{"compound": "Ge2Si", "space_group": "I-4m2", "system": "+2% biaxial strain in the (110) plane, other dimensions held", "method": "r2SCAN meta-GGA", "remark": "without LO-TO splitting", "highest phonon wavenumber at q = 0 (without LO–TO splitting) [cm-1]": 391}
{"compound": "monoclinic rubidium strontium lead bromide Rb2SrPbBr6", "space_group": "P2_1/c", "system": "-1.2% [100] uniaxial strain", "method": "DFT-LDA", "direction-averaged hole mass m_h (harmonic mean) [m₀]": 0.500}
{"compound": "monoclinic ordered Sn0.1Si0.4Ge0.5", "space_group": "Cm", "system": "-1.5% [010] uniaxial strain", "method": "GFN1-xTB (tight binding)", "computed minimum direct band gap [eV]": 0.630}
{"compound": "orthorhombic Na12Au2CuAgO8", "space_group": "Amm2", "system": "biaxially strained by -3% in the (001) plane, cell otherwise fixed", "method": "r²SCAN+rVV10", "computed bandgap energy [eV]": 1.81}
{"compound": "Bi2S3", "space_group": "R-3m", "system": "-0.75% biaxial strain in the (0001) plane", "experiment": "unstrained Bi2S3 (Pnma): volume = 25.11 Å³/atom (diffraction)", "method": "optB88-vdW", "average volume per atom [Å³ per atom]": 26.8}
{"compound": "LiGaO2", "space_group": "P4/mmm", "system": "+1.6% uniaxial strain along [001]", "experiment": "unstrained LiGaO2 (Pna21): volume = 10.75 Å³/atom (diffraction)", "method": "DFT-LDA", "average volume per atom [Å³ per atom]": 8.1}
{"compound": "Mg3Ag2Se4", "space_group": "P-43m", "method": "DFT (PBEsol)", "conduction-band effective mass [m₀]": 0.08}
{"compound": "NbN", "space_group": "Fm-3m", "system": "at 5 GPa", "experiment": "NbN (Fm-3m) at ambient pressure: volume = 10.50 Å³/atom (diffraction)", "method": "PET-OMat-S (machine-learned potential)", "average volume per atom [Å³ per atom]": 10.9}
{"compound": "tetragonal GeScGaSe4", "space_group": "I-4m2", "system": "keeping the GeScSbSe4 lattice", "method": "DFT (PBEsol)", "DOS within ~0.2 eV of E_F [states/eV per atom]": 0.351}
{"compound": "tetragonal lead zirconium selenide Pb3Zr2Se7", "space_group": "I4/mmm", "method": "DFT (PBEsol)", "average volume per atom [Å³ per atom]": 27.6}
{"compound": "LaYAl2O6", "space_group": "R32", "system": "-3% biaxial strain in the (10-10) plane, other dimensions held", "method": "DFT (PBEsol)", "remark": "doubtful: the cells may differ in a second way, such as a distortion that only some of them made, so their differences needn't come from the stated change", "direction-averaged hole mass m_h (harmonic mean) [m₀]": 0.959, "elastic strain energy [meV atom⁻¹]": 30.47}
{"compound": "rutile SnO2", "space_group": "P4_2/mnm", "experiment": "volume = 11.97 Å³/atom (diffraction)", "method": "r2SCAN meta-GGA", "average volume per atom [Å³ per atom]": 12.1}
{"compound": "trigonal strontium silicide SrSi2", "space_group": "P-3m1", "method": "RPBE", "DOS within ~0.2 eV of E_F [states/eV per atom]": 0.193, "average Fermi velocity [10⁵ m/s]": 6.040}
{"compound": "M'-YTaO4", "space_group": "P2/c", "system": "+0.8% biaxial strain in the (001) plane", "experiment": "YTaO4 (P2/c): optical gap = 5.1 eV (at an unstated temperature, from absorption and luminescence, on a powder)", "method": "GLLB-SC", "computed bandgap energy [eV]": 6.72}
{"compound": "InSb3S6", "system": "two-dimensional structure", "method": "HSE06@PBE", "remark": "doubtful", "ionisation energy [eV]": 5.84}
{"compound": "rhombohedral ordered GaP0.25As0.75", "space_group": "R3m", "system": "-3% [0001] uniaxial strain", "method": "DFT (PBE)", "lattice parameter along the a axis [Å]": 4.044, "lattice parameter c [Å]": 38.21, "theoretical density [g/cm^3]": 4.921, "⟨d_NN⟩ [Å]": 2.419, "smallest first-neighbour distance of arsenic [Å]": 2.442, "distance from arsenic to the furthest atom in its first coordination sphere [Å]": 2.465}